Simulation summary

Q: What does PBE+D3(BJ) give for VSn2PtS8 (P2)?
A: The volume is 20 Å³ per atom.

Task: estimate the DFT (PBE) result for Al2NP (P3m1).
Answer: volume 15 Å³ per atom

When KF (Fm-3m) is measured, the volume is 19.11 Å³/atom (diffraction).
Q: What does PET-MAD-S 1.6+D3(BJ) (machine-learned potential) give for rock-salt KF?
A: The volume is 18 Å³ per atom.

Task: estimate the r2SCAN meta-GGA result for Ti2CrN3 (Immm).
Answer: volume 9 Å³ per atom

Q: What does SevenNet-l3i5 (machine-learned potential) give for HfZrSiGeO8 (I-4m2)?
A: The volume is 12 Å³ per atom.

Task: estimate the SevenNet-0+D3(BJ) (machine-learned potential) result for ZnPO3 (R3).
Answer: volume 14 Å³ per atom

When Li4RhH4 (I4/m) is measured, the volume is 9.18 Å³/atom (diffraction).
Q: What does SevenNet-0 (machine-learned potential) give for Li4RhH4 (I4/m, #87) (remark: doubtful: it relaxed to a cell whose proportions differ from the given one's by over 8%)?
A: The volume is 9 Å³ per atom.

Task: estimate the PET-OMat-S (machine-learned potential) result for BaPbS2 (P2_1/c, #14).
Answer: volume 32 Å³ per atom

Q: What does DFT (PBEsol) give for Mg2ZnCd2O5 (Cm, #8)?
A: The volume is 13 Å³ per atom.

Task: estimate the MACE-MPA-0 (machine-learned potential) result for CuPt-ordered In0.5Ga0.5Sb (R3m, #160).
Answer: volume 33 Å³ per atom

Q: What does DFT (PBE) give for MgCdZn6O8 (Cm, #8)?
A: The volume is 13 Å³ per atom.

Measurements on Pt (Fm-3m) find a volume of 15.09 Å³/atom (diffraction).
Q: What does rSCAN give for Pt (Fm-3m)?
A: The volume is 15 Å³ per atom.

In the lab, LaTe (Fm-3m) shows a volume of 33.32 Å³/atom (diffraction).
Task: estimate the DFT (PBEsol) result for rock-salt LaTe (Fm-3m, #225).
Answer: volume 33 Å³ per atom

Task: estimate the PET-OMat-S (machine-learned potential) result for CoNiCu (Imm2, #44).
Answer: volume 11 Å³ per atom

As measured, AuSn4 (Aea2) has a volume of 24.84 Å³/atom (diffraction).
Task: estimate the MACE-MPA-0 (machine-learned potential) result for eta-AuSn4 (Ccce, #68).
Answer: volume 26 Å³ per atom

Task: estimate the MACE-MPA-0 (machine-learned potential) result for InAlO3 (Cm).
Answer: volume 12 Å³ per atom